DFT results

At the DFT-PBEsol level, a (100)-cut slab of SrMg2PtGa (about 9 Å thick, with Al for the outermost Ga) shows a work function Φ of 3.4 eV.
At the DFT (LDA) level, GaAl2N2P [P3m1] shows a DOS within ~0.4 eV of EF of 0.087 states/eV per atom.
According to DFT (LDA), a (100)-oriented surface of ZrTa2C [Cmmm] (4.8 Å film) has a work function Φ of 4.1 eV.
According to PET-OMAD-S (machine-learned potential), Ga substituting for Sb in PdPt2Sb2 [R-3m] (1 in 14) has a substitutional energy of 0.0 eV.
According to DFT-HSE06, a (010)-oriented surface of Y2Rh2Zn [Immm] (8.7 Å film) has a calculated VBM–CBM gap of 0.0 eV.
At the DD-r2SCANH level, CuIrGeS4 [Imma] shows a calculated largest gap near EF of 1.232 eV and a calculated occupied-unoccupied gap of 1.232 eV.
At the DFT-HSE06 level, V substituting for Zr in ZrIrGa5 [P4/mmm] (1 in 4) shows a DOS within ~0.4 eV of EF of 0.298 states/eV per atom, a spin polarization near the Fermi level of 2.51 %, a total spin magnetic moment of the cell of 2.731 μ_B and a largest local spin magnetic moment μ_spin of 2.536 μ_B.
At the DFT-HSE06 level, the (001) surface of Ag3Al [C2/c] (7.0 Å film) (remark: doubtful: it includes the strain energy of another functional's geometry) shows a surface energy σ of 0.8 J/m^2.
At the PET-OMat-S (machine-learned potential) level, Ni3AgCu2Sn2 [Pm] shows an atomic volume of 14 Å3/atom.
At the HSE06+D3(BJ) level, iodine at the selenium position (ISe) (site 2 of 5) in ordered SnS0.75Se1.25 [P3m1] (1 in 15) (remark: doubtful: it includes the strain energy of another functional's geometry) shows a substitutional energy of 0.3 eV.
At the SevenNet-0 (machine-learned potential) level, Sn4SO7 [R3] shows a ΔEf of -1.3 eV per atom.
At the DFT-PBEsol level, CuGe2As3 [Cc] (remark: without LO-TO splitting) shows a top zone-centre optical mode of 271 1/cm.
According to DFT-r2SCAN, a (11-20)-oriented surface of cesium hexafluoroaurate [R-3m] (12.1 Å film) has an electron affinity of 6.4 eV.
At the DFT-HSE06 level, a (001)-oriented surface of ordered Si0.5Sn0.5 [P4322] (8.9 Å film, hydrogen-capped) shows an electron affinity of 3.4 eV.
According to MACE-MPA-0+D3(BJ) (machine-learned potential), a neutral O vacancy (next to 1 Ga) in ScInGa2O6 [Cm] (30-atom cell, from the pure elements) has a formation energy of 4.8 eV.
At the PBEsol+U level, Co2HfCSi [Cmcm] shows a DOS within ~0.4 eV of EF of 0.675 states/eV per atom.
At the BLYP level, Ag substituting for Cu in La5CuBi3 [P63/mcm] (1 in 4) (remark: doubtful: it includes the strain energy of another functional's geometry) shows a substitutional energy of -0.2 eV.
According to rVV10, a two-dimensional structure of KSnFBr2 [P21/m] (2 layers) has a VBM depth below vacuum of 6.0 eV.
According to r2SCAN+SOC, AcCN2F [P21/m] has a directionally averaged hole effective mass (harmonic mean) of 0.948 mₑ.
At the DFT-r2SCAN level, PtAgO2 [C2/m] shows an atomic volume of 13 Å3/atom.
According to DFT-r2SCAN, strontium at the yttrium position (SrY) in yttrium tetraboride [P4/mbm] (1 in 8) has a lattice constant a of 7.128 angstrom, a lattice parameter c of 4.039 angstrom, a ⟨dNN⟩ (dopant site, 18-fold coordination) of 2.853 angstrom and a relative change in volume per atom of 1.261 %.
At the WC level, Cd2Sn2PAs3 [C2] shows an atomic volume of 28 Å3/atom.
At the GW (G0W0@r2SCAN) level, Ge substituting for Pt in β-PtO2 [Pnnm] (1 in 8) (remark: doubtful: the step to a band edge, which was taken from another method's bands, may not hold here) shows a calculated largest gap near EF of 1.621 eV and a calculated occupied-unoccupied gap of 1.621 eV. Experimentally, PtO2 (P-3m1) has a band gap of 1.3 eV (film, optical).
At the HSEsol+SOC level, a (010)-oriented surface of BaSI [C2/m] (6.4 Å film) shows an electron affinity of 2.2 eV.
At the r2SCAN+D3(BJ) level, MgTi4S8 [R-3m] shows a DOS within ~0.4 eV of EF of 0.481 states/eV per atom.
According to SOGGA, a neutral interstitial argon atom (Ar_i) in Sr2PdCu4Sb3 [P-4m2] (30-atom cell, from the pure elements) (remark: doubtful: it includes the strain energy of another functional's geometry) has a formation energy of 3.5 eV.
According to DFT-PBEsol, CuInSn [P4/nmm] has a ΔEf of 0.0 eV per atom.
According to HISS, lanthanum at the uranium position (LaU) in AlB2-type uranium diboride (1 in 12) has a DOS within ~0.4 eV of EF of 0.393 states/eV per atom.
According to r2SCAN+SOC, Sr2SnSb2 [P4/mbm] has an atomic volume of 33 Å3/atom.
According to DFT-r2SCAN, Mg3CrPt12 [P4/mmm] has a DOS within ~0.4 eV of EF of 0.814 states/eV per atom, a spin polarization near the Fermi level of 12.16 % and a largest local spin magnetic moment μ_spin of 3.115 μ_B.
According to vdW-DF-cx, a (110)-oriented surface of Sc2RuSn [P4/mmm] (9.1 Å film) has a work function Φ of 4.1 eV.
According to DFT (LDA), a (100)-oriented surface of BaAu2SnSb [I-4m2] (7.1 Å film) has a DOS within ~0.2 eV of EF of 0.527 states/eV per atom.